Computed values

Calculations on a neutral Ru vacancy in Ru2RhAl3 in P-3m1 (36-atom cell) with DFT-r2SCAN yield an electronic DOS in a window of about ±0.4 eV centered on the Fermi energy of 0.446 states/eV per atom. Calculations on a neutral Co vacancy (site 3 of 3) in Ti3Nb3Co7 in R3m (52-atom cell, from the pure elements) with DFT-r2SCAN (remark: doubtful) yield an E_f of 2.14 eV. With rVV10, we obtain for a sheet of HfZrS2Te2 in Cm (2 layers) a cleavage energy E_cl of 0.41 J m⁻². With SevenNet-l3i5 (machine-learned potential), we obtain for FeSnPb in Ima2 a transverse sound velocity v_t of the polycrystalline aggregate of 1.330 km/s and a θ_D^el of 162.6 K. With DFT-HSE06, we obtain for AgCs6CuK4Sb4 in P2/m a Cs3K2AgSb2–Cs3K2CuSb2 mixing energy (R-3m endmembers as reference) of 0.854 meV/atom. Calculations on the point defect Mn_Co (next to 3 Ga and 6 Zr) in Co2Ga4Zr3 in P-6 (substitution level 1/6) with DFT (LDA) yield an electronic DOS in a window of about ±0.4 eV centered on the Fermi energy of 0.509 states/eV per atom. With DFT-HSE06, we obtain for the point defect Ir_Si in cubic perovskite O3SiSr (with 25% iridium) (remark: doubtful: the run may have ended in a false, metastable or unconverged electronic or spin state) a calculated largest E_g near the Fermi energy of 2.771 eV, a calculated occupied-unoccupied gap of 0.232 eV and a maximum local spin moment of 0.555 μ_B. With DFT-PBEsol, we obtain for S2SnSr in Pmn2_1 a lattice constant a of 4.142 Å, a lattice parameter b of 11.78 Å, a unit-cell edge length c of 4.173 Å, a density of 4.410 g cm⁻³, a mean nearest-neighbour (NN) spacing of 2.858 Å and a shortest interatomic distance of 2.782 Å. Calculations on the (11-20) surface of AlB3As4 in R3m (5.2 Å film) with SG4 yield a calculated energy gap of 0.00 eV. As measured, Eu2MgO7Si2 (P-421m) has a = 8.014, c = 5.171 Å (295 K, powder XRD). Calculations on melilite-type Eu2MgO7Si2 with DFT-PBEsol yield a lattice constant a of 7.982 Å and a unit-cell edge length c of 5.102 Å. With r2SCAN+SOC, we obtain for the neutral point defect V_Ba in Al3Ba2Ga4Mg in P-4m2 (30-atom supercell, elemental reference states) (remark: doubtful: it includes the strain energy of another functional's geometry) an E_f of 3.46 eV. Measurements on bulk Ti (P63/mmc) find a band gap of 0 eV (a metal, no gap). With DFT-PBEsol, we obtain for the (10-11) surface of Ti in P6/mmm (20.5 Å film) a calculated energy gap of 0.00 eV. Calculations on the (100) facet of CaNi2P4 in Fddd (3.8 Å slab) with DFT-r2SCAN yield an electronic DOS in a window of about ±0.2 eV centered on the Fermi energy of 0.318 states/eV per atom. With MS1, we obtain for the neutral point defect V_Zr (site 1 of 2) in InS4Zr2 in P2/m (28-atom supercell, elemental reference states) (remark: doubtful: it includes the strain energy of another functional's geometry) an E_f of 3.29 eV. With PET-OMat-S (machine-learned potential), we obtain for the point defect S_Te (site 1 of 2) in mitrofanovite Pt3Te4 (substitution level 1/16) a substitution energy of 0.39 eV. Calculations on a nanosheet of Hf2PtSe4Te2 in Cm (1L) with rVV10 yield an enthalpy of formation of -0.67 eV/atom. With N12, we obtain for AlFe4Hf4In3Ir2Rh2 in Fmm2 an electronic DOS in a window of about ±0.4 eV centered on the Fermi energy of 0.365 states/eV per atom and a Hf2Fe2IrRhAl2–Hf2Fe2IrRhIn2 mixing energy (P-4m2 endmembers as reference) of 4.582 meV/atom. With DFT-PBEsol, we obtain for the neutral point defect O_i in Al8Ir2Mo in Immm (simulation box of 44 atoms) an electronic DOS in a window of about ±0.4 eV centered on the Fermi energy of 0.252 states/eV per atom. With PBEsol+D3(BJ), we obtain for the neutral point defect Li_i in Ba2BiNSr in P4/mmm (30-atom supercell, elemental reference states) (remark: doubtful: it includes the strain energy of another functional's geometry) an E_f of 0.54 eV. Calculations on the (11-20) surface of Zr2PtPdGa2 in P-6m2 (11.2 Å film) with DFT (LDA) (remark: doubtful: it includes the strain energy of another functional's geometry) yield a surface energy of 2.09 J m⁻². Calculations on half-Heusler BiNiZr with DFT-r2SCAN yield a compression modulus of 114 GPa. With DFT-HSE06, we obtain for a neutral Zn vacancy in CdZnSeTe in I212121 (32-atom cell) a calculated largest E_g near the Fermi energy of 1.492 eV and a calculated occupied-unoccupied gap of 0.000 eV. Calculations on AsFe2LaN in Cmcm with SCAN yield an electronic DOS in a window of about ±0.4 eV centered on the Fermi energy of 0.655 states/eV per atom. With MACE-MPA-0 (machine-learned potential), we obtain for Sc3Zr in Pmmn a compression modulus of 52 GPa. Calculations on the neutral point defect V_In (next to 12 Cu, 3 In and 1 Mg) in Cu8In3Mg in P3m1 (36-atom supercell, elemental reference states) with N12 (remark: doubtful: it includes the strain energy of another functional's geometry) yield an E_f of 1.54 eV. Calculations on InSSe2Y in Cm with B1WC yield a calculated energy gap of 1.33 eV. With DFT-r2SCAN, we obtain for the (100) surface of Zr2AgAl in I4/mmm (6.4 Å film) an electronic DOS in a window of about ±0.2 eV centered on the Fermi energy of 0.890 states/eV per atom. Calculations on the (110) facet of AlMgNbRu in F-43m (4.4 Å slab) with WC yield a workfunction of 3.78 eV. Calculations on a film, in (100) orientation, of CoIr3 (roughly 8 Å in thickness, outermost Co sites occupied by Rh) with DFT-r2SCAN (remark: doubtful) yield a workfunction of 5.40 eV. With MACE-MPA-0 (machine-learned potential), we obtain for the point defect Co_Fe (next to 4 Hf and 4 Zr) in ordered Hf0.75Zr0.25Fe in P4/mmm (substitution level 1/16) a substitution energy of -0.27 eV. With DFT-PBEsol, we obtain for B2Co5Ti3 in P4/mbm an electronic DOS in a window of about ±0.4 eV centered on the Fermi energy of 0.672 states/eV per atom. With DFT-PBEsol, we obtain for As4Rh4Se3Te in R3 a mean atomic volume of 17.9 A^3/atom.